DFT results

MgCu2-type Zn2Zr / GGA-PBEsol / cell parameter a 7.284 Å [expt.: a = 7.41 Å (cubic)]
rock-salt RbI in Fm-3m / rVV10 / calculated band gap 3.5 eV [expt.: band gap = 6.1 eV (rocksalt)]
bismuth magnesium vanadium oxide (BiMg2VO6) in Pnma / r²SCAN+rVV10 / cohesive energy 5.34 eV per atom
GaNTi2 MAX phase / HSE06+D3 / E_form -1.4 eV per atom
spinel Cr2Se4Zn / optB86b-vdW / net spin moment 0.9 μ_B/atom [expt.: saturation moment per atom = 0.8571 μB (spinel, 2 K, magnetisation)]
orthorhombic SiS2 in Ibam, on the r2SCAN+rVV10 structure / RPA / E_form -0.8 eV per atom [expt.: formation enthalpy = -250.6 kJ/mol (298 K)]
cotunnite-type PbBr2 in Pnma, on the r2SCAN+rVV10 structure / CAM-B3LYP / calculated band gap 6.8 eV [expt.: band gap = 4.23 eV (from exciton spectrum)]
YCu2 in Imma / PET-MAD (a learned potential that was trained on r²SCAN), at its own relaxed structure and not DFT's / volume per atom 18 Å^3/atom [expt.: volume = 18.07 Å³/atom (diffraction)]
triclinic cupric tungstate / BLYP / bulk elastic modulus 58 GPa [expt.: bulk modulus = 139 GPa]
dodecacalcium hepta-aluminate in I-4, on the r2SCAN structure / CAM-B3LYP / calculated direct band gap 6.06 eV [expt.: Ca12Al14O33 (I-43d): band gap = 7.0 eV (stoichiometric insulating C12A7, approximate)]
Ba4Au3Ge20 in Pm-3n / r²SCAN / cell parameter a 10.843 Å [expt.: a = 10.799 Å (diffraction)]
europium iridium silicide (EuIr2Si2) in I4/mmm / HSE06, corrected for spin-orbit coupling / E_form -1.0 eV per atom
cadmium selenochromite spinel / MS2 / rigidity modulus μ of the isotropic aggregate 28.6 GPa / E (polycrystalline average) 76.0 GPa / isotropic Poisson's ratio 0.331 / elastic tensor component C11 99.8 GPa / elastic tensor component C12 62.3 GPa / elastic tensor component C13 62.3 GPa
rocksalt lanthanum monoselenide / r²SCAN+D3 / volume per atom 28 Å^3/atom [expt.: volume = 27.82 Å³/atom (diffraction)]
CsCl-type RhY / r²SCANh / E_form -1.0 eV per atom [expt.: formation enthalpy = -152 kJ/mol (298 K, high temperature calorimetry)]
γ-tungsten oxide (W18O49) / PBE+D3 / local spin moment on W 0.00 μ_B